Calculated properties

crystal  symmetry  system  functional  result  experiment
SrZn2F6 (strontium zinc fluoride)  C2/m, monoclinic  +1.2% biaxial strain in the (001) plane  r²SCAN+D3(BJ)-ATM  calculated smallest direct gap 5.453 eV  -
chalcopyrite MgSiN2  I-42d  -  r²SCAN50  calculated smallest direct gap 7.876 eV  MgSiN2 (Pna21): smallest direct gap = 6.35 eV (film, optical transmittance)
Mg2CdI6 (magnesium cadmium iodide)  C2/m, monoclinic  -  vdW-DF-C09  calculated smallest direct gap 2.498 eV  -
copper aluminium ditelluride  I-42d, tetragonal  -3% biaxial strain in the (100) plane  DFT-HSE06  calculated smallest direct gap 2.170 eV; E_strain 11.94 meV atom⁻¹; mean in-plane normal stress in the tension-positive convention -2.371 GPa  unstrained CuAlTe2 (chalcopyrite, I-42d): band gap = 2.06 eV (300 K)
InAl3P4 (indium aluminum phosphide)  P-4m2, tetragonal  at 1 GPa  DFT-HSE06  calculated smallest direct gap 2.266 eV  -
BeZn2STe2  P63mc, hexagonal  +3% biaxial strain in the (11-20) plane  DFT-HSE06  calculated smallest direct gap 1.134 eV; E_strain 15.78 meV atom⁻¹; mean in-plane normal stress in the tension-positive convention 3.444 GPa  -
phosphorus(III) fluoride  Ama2, orthorhombic  at 1.5 GPa  HSE06+D3(BJ)  calculated smallest direct gap 7.411 eV  -
magnesium selenate  I-4, tetragonal  -1.5% biaxial strain in the (001) plane  PBE0+SOC  calculated smallest direct gap 7.077 eV  -
BeMgCd2Te4 (beryllium magnesium cadmium telluride)  P-42m, tetragonal  -1.6% biaxial strain in the (001) plane  DFT-HSE06  calculated smallest direct gap 2.345 eV  -
KTl2TaO4 (potassium thallium tantalum oxide)  Cm, monoclinic  -  DD-RSH-CAM  calculated smallest direct gap 5.003 eV  -
Rb3In2I5 (rubidium indium iodide)  C2/m, monoclinic  -  HSEsol  calculated smallest direct gap 3.172 eV  -
CaCN2  P63/mmc  -  optB88-vdW  calculated smallest direct gap 3.408 eV  -
Mg2Cd2HgSe5 (magnesium cadmium mercury selenide)  Imm2, orthorhombic  -  DFT-HSE06  calculated smallest direct gap 1.860 eV  -
SrCaCdS3 (strontium calcium cadmium sulfide)  C2/c, monoclinic  on the lattice of SrCaMgS3  M08-HX  calculated smallest direct gap 5.855 eV  -
GaAl3SbAs3  R3m, rhombohedral  -  DFT-r2SCAN  calculated smallest direct gap 1.141 eV  -
CsLaO2 (cesium lanthanum oxide)  P63/mmc, hexagonal  -  DFT-HSE06  calculated smallest direct gap 4.320 eV  -